DFT results

| Formula | Space group | System | experiment | Theory | Remark | Result |
|---|---|---|---|---|---|---|
| zinc blende HgS | - | - | volume = 25.05 Å³/atom (diffraction) | PET-MAD-S 1.6 (machine-learned potential) | - | atomic volume 26.2 Å3/atom |
| Ni2 Pd1 | #139 | zinc substituting for nickel (Zn(Ni)), 1 in 18 | - | DFT-PBE | - | lattice parameter along the a axis 2.662 Å; length of lattice vector c 10.64 Å; average distance from the dopant site to its 12 nearest neighbors 2.607 Å; change in average atomic volume 0.643 % |
| In1 Sb1 Te3 | #160 | free-standing 2D crystal, 1 layer | - | r²SCAN+rVV10 | doubtful | EA 4.54 eV |
| As1 Ga2 In2 N8 Sc3 | #6 | - | - | SCAN | - | DOS within ~0.4 eV of EF 0.042 states/eV per atom |
| Ca1 F8 Mg3 | #221 | - | - | DFT-PBE | - | ρ_calc 3.235 g/cm³; mean NN distance 2.212 Å; lattice parameter along the a axis 5.143 Å; average distance between Ca and its 8 nearest neighbours 2.297 Å; average distance between Mg and its 8 nearest neighbours 2.205 Å |
| Be2 Co4 Ga1 Ge1 | #166 | (11-20) surface plane, 5.8 Å film | - | DFT-PBE | - | E_vac − EF 4.55 eV |
| C1 Si7 | #215 | phosphorus substituting for silicon (P(Si)) (next to 1 C), 1 in 28 | - | DFT-PBEsol | - | ΔE_sub 0.14 eV |
| Br1 Cl1 Li1 Na1 | #160 | - | - | SCAN | - | calculated max. energy gap near EF 5.254 eV; calculated electronic gap between occupied and empty levels 5.254 eV |
| CoNiGeSi | P21 | (001) surface, 13.6 Å film | - | r²SCAN+rVV10 | doubtful: it includes the strain energy of another functional's geometry | E_surf 1.36 J m⁻² |
| wurtzite HgTe | P63mc | - | HgTe (F-43m): volume = 34.01 Å³/atom (diffraction) | DFT-PBEsol | - | atomic volume 34.5 Å3/atom |
| α-CdSO4 | Pmn21 | P substituting for O (site 3 of 3), 1 in 16 | - | DFT (LDA) | - | calculated max. energy gap near EF 0.802 eV; calculated electronic gap between occupied and empty levels 0.802 eV |
| alpha-quartz SiO2 | #154 | - | band gap = 9.0 eV (quartz, approximate) | DFT-PBEsol | - | calculated max. energy gap near EF 5.826 eV; calculated electronic gap between occupied and empty levels 5.826 eV |
| C1 Se1 Ti1 Zr1 | #160 | neutral antisite titanium on the zirconium sublattice (Ti(Zr)), 28-atom cell | - | RPBE | - | DOS within ~0.4 eV of EF 0.389 states/eV per atom |
| Ba2ZrTiO6 | P4mm | neutral O vacancy (next to 2 Zr), 40-atom cell, from the pure elements | - | r²SCAN+D3(BJ)-ATM | - | defect formation energy 7.14 eV |
| Si-I | - | (111) surface plane, 12.5 Å film, hydrogen-capped | - | PBE0@PBE | - | EA 3.20 eV |
| Al4 As2 P1 Sb1 | #8 | - | - | WC | - | orientationally averaged effective hole mass (harmonic average) 0.230 m₀ |
| Si1 Ti1 | #65 | (010) surface plane, 10.3 Å film | - | DFT (LDA) | doubtful: it includes the strain energy of another functional's geometry | E_surf 1.57 J m⁻² |
| C6 Ge5 Si1 | #157 | - | - | mBJ | - | calculated max. energy gap near EF 1.369 eV; calculated electronic gap between occupied and empty levels 1.369 eV |
| ordered CdS0.8Se0.2 | #160 | (11-20) surface plane, 6.3 Å film | - | DFT-PBE | - | VBM depth below vacuum 5.85 eV |
| perovskite KNiF3 | Pm-3m | neutral F vacancy, 40-atom cell | - | PBEsol+U | doubtful: the moment doesn't fit the electron count, so bands are partly filled on this k-mesh | net spin magnetisation per cell 0.813 μ_B; maximum site-projected spin moment 1.814 μ_B |
| full-Heusler LiIrGa2 | - | (110) surface plane, 8.5 Å film | - | DFT-PBEsol | - | mean NN distance 2.564 Å; distance between the top and bottom atomic planes of the slab 7.613 Å; smallest interatomic separation 2.482 Å |
| Ag1 Cl1 Cu2 S3 Te1 | #8 | - | - | PET-OMat-S+D3(BJ) (machine-learned potential) | - | formation energy -0.28 eV atom⁻¹ |
| beta-MoSi2 | - | tin substituting for molybdenum (Sn(Mo)), 1 in 9 | - | DFT-PBEsol | - | calculated electronic gap between occupied and empty levels 0.000 eV |
| N6 Nb2 Ta3 V1 | #150 | - | - | DFT-PBE | doubtful: it includes the strain energy of another functional's geometry | mixing energy relative to TaNbN2 and TaVN2 in the P321 structure 1.277 meV/atom |
| ThCr2Si2-type BaRu2As2 | #139 | - | - | DFT-PBE | - | formation energy -0.67 eV atom⁻¹ |
| Hg2 S2 Te1 Zn1 | #44 | - | - | DFT-r2SCAN | - | bulk modulus 56 GPa |
| sulvanite-type Cu3TaS4 | - | - | - | PET-OMat-S (machine-learned potential) | - | atomic volume 21.1 Å3/atom |
| Cr1 Si1 Te3 | #148 | - | ordered moment = 2.86 μB (layered rhombohedral, single crystal, for Cr, 2 K, dc magnetization) | PBE+D3(BJ) | - | maximum site-projected spin moment 2.973 μ_B |
| hexagonal TaSi2 | - | (0001) surface plane, 13.2 Å film | - | PET-OMAD-S (machine-learned potential) | - | E_surf 2.26 J m⁻² |
| Se2 Ti1 | - | hafnium substituting for titanium (Hf(Ti)) in a sheet, 1 in 12 | - | DFT-r2SCAN | - | EA 5.42 eV |
| Au1 Rb1 | #221 | neutral native rubidium interstitial (Rb(i)), 32-atom cell | - | PBE+D4 | - | calculated max. energy gap near EF 0.392 eV; calculated electronic gap between occupied and empty levels 0.000 eV |
| ScBN2 | Pmc21 | - | - | DFT-r2SCAN | - | formation energy -1.19 eV atom⁻¹ |